Within r2SCAN+U, orthorhombic WIBr2 (space group Cmcm, No. 63) is found to have a largest atom-resolved magnetic moment of 2.04 μ_B, a net magnetization of 0.00 T and a lowest energy among non-FM spin configurations, referenced to FM of -164.8 meV per magnetic atom.
Within r2SCAN+rVV10, orthorhombic PbB2O3F2 (space group Pmn21, No. 31) is found to have a bulk modulus K of 88 GPa.
Within r2SCAN+rVV10, cubic CoIr2Se4 (space group Fd-3m, No. 227) is found to have a heat of formation of -0.33 eV atom⁻¹.
trigonal TiMoBe4 (space group P-3m1, No. 164) was studied in r2SCAN, where its density ρ equals 4.66 g/cc, its energy above the convex hull of competing phases equals 5 meV per atom and its D(EF) equals 0.37 per eV per atom.
Measurements on ZrNiH (Cmcm) find a volume of 11.76 Å³/atom (diffraction). Within PBE, orthorhombic ZrNiH (space group Cmcm, No. 63) is found to have a mean atomic volume of 11.6 Å3/atom.
orthorhombic ZrIr2Cu (space group Pmmn, No. 59) was studied in r2SCAN, where its density ρ equals 14.62 g/cc, its energy of cohesion equals 6.44 eV atom⁻¹ and its D(EF) equals 0.745 per eV per atom.
SrCuMnAsO6 (space group C2) was studied in r2SCAN, where its calculated electronic band gap equals 0.76 eV.
Experiment gives SbSI (Pnma) a volume of 29.49 Å³/atom (diffraction). orthorhombic SbSI (space group Pnma, No. 62) was studied in optB86b-vdW, where its mean atomic volume equals 32.4 Å3/atom.
Within r2SCAN, tetragonal TlAuF4 (space group P4/mbm, No. 127) is found to have a magnetic moment of 0.00 μB/atom.
orthorhombic K2AuP (space group Cmcm, No. 63) was studied in PBE, where its magnetic moment equals 0.00 μB/atom.
Within r2SCAN, KBeSi (space group P-6m2) is found to have a calculated electronic band gap of 0.00 eV.
Within PBE, cubic LiCu2Al (space group Fm-3m, No. 225) is found to have a magnetic moment of 0.00 μB/atom.
tetragonal Rh3Al4 (space group P4/mmm, No. 123) was studied in PBE, where its magnetic moment equals 0.00 μB/atom.
In experiments on ScCl3 (R-3), the density is 2.38 g/cm³ and the cohesive energy is 4.45 eV per atom (heats of formation). rhombohedral ScCl3 (space group R-3, No. 148) (NSP calculation) was studied in r2SCAN+rVV10, where its density ρ equals 2.46 g/cc and its energy of cohesion equals 4.55 eV atom⁻¹.
orthorhombic KEu2InSe4 (space group Cmmm, No. 65) was studied in r2SCAN+rVV10, where its calculated electronic band gap equals 0.00 eV.
monoclinic KTcCl4 (space group Cm, No. 8) was studied in r2SCAN, where its mean atomic volume equals 26.8 Å3/atom.
Within r2SCAN+U+rVV10, trigonal Hg3MnS2F6 (space group P-3m1, No. 164) (remark: the magnetic order is undecided) is found to have a magnetic moment of 0.25 μB/atom.
tetragonal Ca3Cu2O4Cl2 (space group I4/mmm, No. 139) was studied in r2SCAN+rVV10, where its density ρ equals 4.09 g/cc, its energy above the convex hull of competing phases equals -7 meV per atom and its energy of cohesion equals 4.92 eV atom⁻¹.
Within r2SCAN, Ni2MnS3 (space group P63/mcm) is found to have a calculated electronic band gap of 0.66 eV.
orthorhombic Be11C4N2 (space group Amm2, No. 38) was studied in r2SCAN, where its calculated electronic band gap equals 1.33 eV.
tetragonal Mg4O(AsO4)2 (space group P-4m2, No. 115) was studied in PBE, where its density ρ equals 2.27 g/cc, its energy above the convex hull of competing phases equals 181 meV per atom and its energy of cohesion equals 4.60 eV atom⁻¹.
hexagonal MnRhSn (space group P63/mmc, No. 194) was studied in r2SCAN, where its density ρ equals 9.22 g/cc, its energy above the convex hull of competing phases equals 19 meV per atom, its energy of cohesion equals 4.38 eV atom⁻¹ and its D(EF) equals 0.38 per eV per atom.
hexagonal Zr2BiAs (space group P63/mmc, No. 194) was studied in HSE06, where its calculated electronic band gap equals 0.00 eV.
cubic BaZrF6 (space group Fm-3m, No. 225) was studied in r2SCAN, where its heat of formation equals -4.09 eV atom⁻¹.